Computed values

Crystal  Symmetry  Case  lab value  Method  Remark  Result
Sc6RuBi2  P-62m  neutral point defect Ru_Bi, 27-atom simulation cell, with respect to the elemental phases  -  DFT-LDA  doubtful: it includes the strain energy of another functional's geometry  formation energy 1.78 eV
wurtzite-derived Mg2PN3  -  -  band gap 5.0 eV (powder, diffuse reflectance)  AM05  -  theoretical widest gap near the Fermi level 3.715 eV; theoretical gap between filled and empty levels 3.715 eV
ScInZnSe3  Cmcm  neutral point defect V_In, 36-atom simulation cell, with respect to the elemental phases  -  WC  doubtful: it includes the strain energy of another functional's geometry  formation energy 0.83 eV
glaserite-type Rb3NaRu2O8  -  neutral point defect V_Ru, calculated in a cell of 42 atoms  -  r²SCAN  doubtful  largest spin moment on one atom 1.561 μB
Sc3Hf2ZrN6  C2/m  (010) surface, thickness t = 14.3 Å  -  r²SCAN+SOC  -  density of states within about 0.2 eV of the Fermi level 0.354 states/eV per atom
Hf3Co2NiSi3  P3m1  neutral point defect Si_i, 36-atom simulation cell, with respect to the elemental phases  -  DFT-LDA  doubtful: it includes the strain energy of another functional's geometry  formation energy -1.54 eV
HfMoN2  P-6m2  (11-20) surface, 4.4 Å film  -  PET-OMAD-S (machine-learned potential)  -  surface energy 2.29 J/m2
Al8N7P  Cm  neutral point defect V_N (site 1 of 7), 32-atom simulation cell, with respect to the elemental phases  -  GGA-PBEsol  -  formation energy 5.01 eV
Rb3LuF6  C2/m  point defect Br_F (3-fold site), 1-in-18 replacement  -  r²SCAN  -  substitution energy 2.32 eV
Ti3Ni3Ge2Si  P-62m  (10-10) surface, thickness t = 10.7 Å  -  HSE12s  -  density of states within about 0.2 eV of the Fermi level 0.473 states/eV per atom
InSn3  I4/mmm  (100) surface, thickness t = 4.7 Å  -  HSE  doubtful: it includes the strain energy of another functional's geometry  surface energy 0.28 J/m2
bct Sn  I4/mmm  (101) surface, 10.3 Å film  Sn (I41/amd): work function 4.4 eV (W0 in W = W0 + alpha T, extrapolated to 0 K, thermionic emission)  GGA-PBEsol  -  work function 4.16 eV
Cd4HgZnTe6  R3  neutral Te interstitial, 24-atom cell, from the pure elements  -  GGA-PBEsol  -  formation energy 1.54 eV
CaZnPb  -  slab model of the (10-10) surface, thickness ≈ 12 Å, Ga substituted for the outermost Zn  -  HSE  -  density of states within about 0.2 eV of the Fermi level 0.444 states/eV per atom
Zn2Ga4Se5S3  Pm  -  -  rev-vdW-DF2  -  volume 22.4 Å³/atom
SrO  P63/mmc  (10-11) surface, thickness t = 14.9 Å  -  r²SCAN  -  ionization energy 4.59 eV
β-WP2  -  point defect Ag_W, doped with 12.5% silver  -  OFR2  -  density of states within about 0.4 eV of the Fermi level 0.276 states/eV per atom
ZrSnS4  P21  (100) surface, thickness t = 18.7 Å  -  HSE  -  surface energy 0.39 J/m2
Mn2Co3CuNi2  Fmmm  -  -  PBEsol+DMFT  -  largest lasting moment of a d shell in the paramagnet 2.931 μB; largest instantaneous moment of a d shell 3.256 μB
BaSr3O8  Pmm2  -  -  GGA-PBEsol  -  mean electron effective mass 1.84 m_e
Ru7Co3  P-6m2  -  -  GGA-PBEsol  -  density of states within about 0.4 eV of the Fermi level 1.010 states/eV per atom; spin polarisation near the Fermi level -4.70 %; shear modulus (Hill average) 169.5 GPa; Young's modulus (Hill average) 428.7 GPa; elastic constant C11 547.3 GPa; elastic constant C12 193.9 GPa
Ga3AsSb2  Pmm2  neutral point defect V_Sb (site 2 of 3), calculated in a cell of 24 atoms  -  OFR2  doubtful  net spin moment of the cell 0.446 μB; largest spin moment on one atom 0.055 μB
BaIr  P63/mmc  neutral point defect C_i, calculated in a cell of 32 atoms  -  r²SCAN  doubtful  density of states within about 0.4 eV of the Fermi level 0.533 states/eV per atom
PbSn3Se4  Cmmm  -  -  GGA-PBEsol  -  bulk modulus 55 GPa
Cu3AgCd2Si2S4Te4  C2  -  -  WC  doubtful: it includes the strain energy of another functional's geometry  energy of mixing from Cu2CdSiS2Te2 and Ag2CdSiS2Te2 in the Fmm2 structure 3.896 meV/atom
TaW2S4Se2  Cm  -  -  r²SCAN+D3(BJ)  -  formation energy -0.96 eV/atom
Y4RuPt3  P4/mmm  -  -  GGA-PBEsol  -  theoretical band gap 0.00 eV
PbO2  -  (010) film, about 15 Å thick  -  BEEF-vdW  -  electron affinity 7.44 eV
Cd2Zn5S5Se2  R3m  point defect Sb_S (site 4 of 5), 1-in-15 replacement  -  r²SCAN  -  lattice constant a 3.962 Å; lattice constant c 69.28 Å; mean distance from the doped site to its 4 nearest neighbours 2.675 Å; change in volume per atom 1.634 %
AlGa5N5P  P1  -  -  HSE  -  volume 12.5 Å³/atom
Mg2Sc2MnS6  C2/m  (110) surface, thickness t = 10.4 Å  -  PBEsol+DMFT  -  largest lasting moment of a d shell in the paramagnet 4.763 μB; largest instantaneous moment of a d shell 4.788 μB
Hf2TiSe2Te4  -  point defect Bi_Te (next to 3 Hf) in a sheet, 1-in-12 replacement  -  HSE  -  density of states within about 0.4 eV of the Fermi level 0.180 states/eV per atom